crystal; symmetry; system; method; theoretical E_gap [eV]; measured
cubic AlN; F-43m, cubic; -2% biaxial strain in the (111) plane; GW (G0W0@PBE); 4.7; unstrained AlN (zincblende, F-43m): band gap = 5.4 eV (indirect)
ZrTiPd2Si4; Pm, monoclinic; +2% biaxial strain in the (100) plane; r²SCAN; 0.0; -
Ga2TeSe; -; sheet; PBE0@PBE; 2.6; -
wurtzite GaP; P63mc; +2% biaxial strain in the (10-10) plane, other dimensions held; LDA; 1.2; GaP (P63mc): band gap = 2.19 eV (nanostructure, film, 10 K, photoluminescence excitation)
SnZnTe2; Pmmn; at 4 GPa; LDA; 0.0; -
Cd2Zn3SeTe4; R3m; -2.4% uniaxial strain along [1-100]; LDA; 0.4; -
Ta2Mo2CN3; P4/mmm, tetragonal; at 8 GPa; LDA (VWN); 0.0; -
NaLiSb2Se4; Pmm2, orthorhombic; -; PBEsol; 0.2; -
CaSe2; I4/mmm; +3% uniaxial strain along [001]; PBEsol+D3; 0.0; -
Sn2SSe; Pmn21, orthorhombic; +3% biaxial strain in the (010) plane, other dimensions held; rev-vdW-DF2; 0.9; -
BaCaLuAsO6; P42/mmc, tetragonal; -; PBE; 3.1; -
rocksalt ScS; Fm-3m, cubic; +2% biaxial strain in the (001) plane; LDA; 0.0; unstrained ScS (Fm-3m): band gap = 0 eV (metallic, no gap)